DFT results

As measured, WOF4 (C2/m) has a volume of 14.86 Å³/atom (diffraction). DFT-r2SCAN predicts that WOF4 (P-1, no. 2) has an average volume per atom of 14.7 Å³ per atom.

Experiment gives CeSi (Pnma) a = 8.3, b = 3.955, c = 5.952 Å (diffraction, on the paper's own axes). r²SCAN+D4 predicts that CeSi (Pnma, no. 62) has an a-axis lattice constant of 8.283 angstrom, a cell parameter along the b axis of 3.934 angstrom and a lattice constant c of 5.936 angstrom.

As measured, CrSi (P213) has a formation enthalpy of -53.3 kJ/mol (298 K, Knudsen effusion mass spectrometry). rev-vdW-DF2 predicts that CrSi (P213) has an enthalpy of formation of -0.26 eV/atom.

When CsGeB3O7 (Pna21) is measured, the band gap is 5.76 eV. AM05 predicts that CsGeB3O7 (Pna2_1, no. 33) has a computed energy band gap of 4.81 eV.

Measurements on RbCaF3 (Pm-3m) find a shear modulus of 27.28 GPa (cubic perovskite, 298 K, Hill average of measured single-crystal elastic constants, ultrasonic pulse) and a Poisson's ratio of 0.27 (perovskite, 298 K, Hill average of measured single-crystal constants, ultrasonic pulse). vdW-DF3-opt2 predicts that cubic RbCaF3 has a rigidity modulus μ of the isotropic aggregate of 29.3 GPa, an E (polycrystalline average) of 74.5 GPa, a ν (polycrystalline) of 0.269, a c11 of 118 GPa, a c12 of 21.6 GPa and a c13 of 21.6 GPa.

As measured, CaMgSi2O6 (C2/c) has a bulk modulus of 114.6 GPa (diopside, 298 K, adiabatic). DFT-r2SCAN gives CaMgSi2O6 diopside a bulk modulus of 116 GPa.

Experimentally, Y2O3 (Ia-3) has a C44 of 67 GPa (cubic, single crystal, 298 K). DFT (LDA) predicts that cubic Y2O3 (Ia-3) has a c33 of 233 GPa, a c44 of 76.5 GPa and a c66 of 76.5 GPa.

Experimentally, MgS (Fm-3m) has a volume of 17.61 Å³/atom (diffraction). r²SCAN+D3 predicts that B1 MgS has an average volume per atom of 17.3 Å³ per atom.